{"compound": "orthorhombic antimony trisulfide", "system": "free-standing 2D crystal, 2 ML", "method": "PBE+D3(BJ)", "electron affinity [eV]": 4.13}
{"compound": "GaAl2PAs2", "space_group": "P3m1", "system": "(11-20) surface plane, film 7.9 angstroms in thickness", "method": "PBE+D3(BJ)", "electron affinity [eV]": 4.21}
{"compound": "LaYO2I2", "space_group": "Imma", "system": "free-standing 2D crystal, thickness 1 layer", "method": "HSE06@PBE", "electron affinity [eV]": 2.15}
{"compound": "TeSe5", "space_group": "C2", "system": "(100) surface plane, film 15.8 angstroms in thickness", "method": "PBEsol", "electron affinity [eV]": 5.15}
{"compound": "α-quartz silica", "system": "(0001) surface plane, film 12.7 angstroms in thickness", "method": "HSE06@PBE", "electron affinity [eV]": 4.04, "observed": "SiO2 (amorphous): electron affinity 0.9 eV (300 K, approximate)"}
{"compound": "tantalum zinc sulfide (Ta2ZnS4)", "space_group": "P-3m1", "system": "free-standing 2D crystal, thickness 1 layer", "method": "PBE+D3(BJ)", "electron affinity [eV]": 5.21}
{"compound": "GeZrO4", "space_group": "Cmmm", "system": "(010) surface plane, film 10.0 angstroms in thickness", "method": "HSE06@PBE", "electron affinity [eV]": 5.58}
{"compound": "CdCl2-type manganese(II) chloride", "system": "free-standing 2D crystal, thickness 1 layer", "method": "PBEsol", "remark": "not the ground state", "electron affinity [eV]": 4.32}
{"compound": "ordered GaP0.2As0.8", "space_group": "R3m", "system": "(11-20) surface plane, film 6.0 angstroms in thickness", "method": "revTPSS", "electron affinity [eV]": 4.89}
{"compound": "BiSbTe3", "space_group": "P2/m", "system": "free-standing 2D crystal, thickness 1 layer", "method": "PBE0@PBE", "electron affinity [eV]": 3.79}
{"compound": "magnesium indium aluminum oxide (MgInAlO4)", "space_group": "R3m", "system": "(11-20) surface plane, film 5.0 angstroms in thickness", "method": "PBE0", "electron affinity [eV]": 3.13}
{"compound": "ordered PbS0.5Se0.5", "space_group": "R-3m", "system": "(11-20) surface plane, film 4.2 angstroms in thickness", "method": "LDA", "electron affinity [eV]": 3.48}
{"compound": "ZrSe2 (zirconium diselenide)", "space_group": "P21/c", "system": "(100) surface plane, film 6.4 angstroms in thickness", "method": "PBEsol", "electron affinity [eV]": 5.11, "observed": "ZrSe2 (P-3m1): electron affinity 5.02 eV ((001) face, photoemission threshold minus known band gap)"}
{"compound": "ordered HfSe0.75S1.25", "space_group": "Cm", "system": "free-standing 2D crystal, 2 ML", "method": "r2SCAN+rVV10", "electron affinity [eV]": 5.17}
{"compound": "CsCdBr3 (cesium cadmium bromide)", "space_group": "P63/mmc", "system": "(10-10) surface plane, film 13.2 angstroms in thickness", "method": "PBEsol", "electron affinity [eV]": 2.69}
{"compound": "TiGeO4", "space_group": "P21/c", "system": "(001) surface plane, film 4.9 angstroms in thickness", "method": "TPSS", "electron affinity [eV]": 4.50}
{"compound": "Li2TaNbO6", "space_group": "R-3", "system": "(11-20) surface, 5.2 Å film", "method": "PBE", "remark": "doubtful: the cells may differ in a second way, such as a distortion that only some of them made, so their differences needn't come from the stated change", "electron affinity [eV]": 3.01}
{"compound": "matlockite-type SrFCl", "system": "(100) surface plane, film 10.4 angstroms in thickness", "method": "HSE06@PBE", "electron affinity [eV]": 1.19}
{"compound": "tetradymite (Bi2Te2S)", "space_group": "R-3m", "system": "sheet, 2 layers", "method": "PBE+D3(BJ)", "electron affinity [eV]": 4.50}
{"compound": "Y2OTe2", "space_group": "P-6m2", "system": "(11-20) surface plane, film 8.0 angstroms in thickness", "method": "LDA", "electron affinity [eV]": 3.68}
{"compound": "WSSe", "space_group": "R3m", "system": "free-standing 2D crystal, thickness 1 layer", "method": "r2SCAN", "remark": "doubtful", "electron affinity [eV]": 3.32}
{"compound": "ordered AlP0.75Sb0.25", "space_group": "R3m", "system": "(11-20) surface plane, film 6.0 angstroms in thickness", "method": "r2SCAN", "electron affinity [eV]": 5.18}
{"compound": "lonsdaleite silicon", "system": "(0001) surface plane, 12.7 Å layer with hydrogen surface passivation", "method": "SCAN", "electron affinity [eV]": 3.77}
{"compound": "rhombohedral GeSe", "space_group": "R3m", "system": "(11-20) surface, 3.9 Å film", "method": "PBEsol", "electron affinity [eV]": 4.03, "observed": "GeSe (Pnma): electron affinity 4.27 eV (ionisation energy less the band gap)"}
{"compound": "hafnium tin oxide (HfSnO4)", "system": "(010)-cut slab, thickness ≈ 7 Å, indexed as {100} in the underlying tetragonal cell, Se substituted for the outermost O", "method": "PBEsol", "electron affinity [eV]": 5.25}
{"compound": "indium gallium phosphide (In2GaP3)", "space_group": "I-4m2", "system": "(100) surface plane, film 8.1 angstroms in thickness", "method": "RPBE", "electron affinity [eV]": 3.86}
{"compound": "2H-tungsten ditelluride", "system": "free-standing 2D crystal, thickness 1 layer", "method": "HSE06", "electron affinity [eV]": 3.41}
{"compound": "AgLiCl2", "space_group": "R-3m", "system": "(10-10) surface, 8.6 Å film", "method": "PBEsol", "electron affinity [eV]": 3.96}
{"compound": "InSbTe3", "system": "free-standing 2D crystal", "method": "LDA", "remark": "doubtful", "electron affinity [eV]": 5.09}
{"compound": "In2Te5 (diindium pentatelluride)", "system": "free-standing 2D crystal", "method": "PBEsol", "electron affinity [eV]": 3.91}
{"compound": "ordered In0.5Ga0.5S", "space_group": "Pmn21", "system": "(100) surface plane, film 7.5 angstroms in thickness", "method": "WC", "electron affinity [eV]": 4.44}
{"compound": "TiSiC2", "space_group": "P3m1", "system": "(11-20) surface plane, film 8.1 angstroms in thickness", "method": "PBE", "electron affinity [eV]": 3.16}